First-principles data

Within DFT-PBEsol, LiAlSi2O6 (C2/c) is found to have a cell volume per atom of 9.8 Å³ per atom. In the lab, it shows a volume of 9.71 Å³/atom (293 K, diffraction).
Ga4AlAs4Sb (Cm) was studied in GFN1-xTB (tight binding), where its cell volume per atom equals 24.4 Å³ per atom.
Within DFT-PBE, strontianite (SrCO3) (Pnma) is found to have a cell volume per atom of 13.4 Å³ per atom. When it is measured, the volume is 12.76 Å³/atom (diffraction).
gallium monosulfide (R-3m) was studied in PET-OMat-S+D3(BJ) (machine-learned potential), where its cell volume per atom equals 21.5 Å³ per atom. When GaS (P63/mmc) is measured, the volume is 21.57 Å³/atom (diffraction).